First-principles data

Q: What does DFT (r2SCAN) give for PdSe$_{2}$ in C2/c (remark: without LO-TO splitting)?
A: The highest-frequency Γ mode without LO–TO splitting is 231 cm-1.
When PdSe2 (orthorhombic puckered pentagonal layered, Pbca) is measured, the highest zone-centre phonon is 271.5 cm⁻¹ (300 K, Raman).

Task: estimate the r2SCAN+rVV10 result for ZnGa2Te4 in I-42m (remark: without LO-TO splitting).
Answer: highest-frequency Γ mode without LO–TO splitting 231 cm-1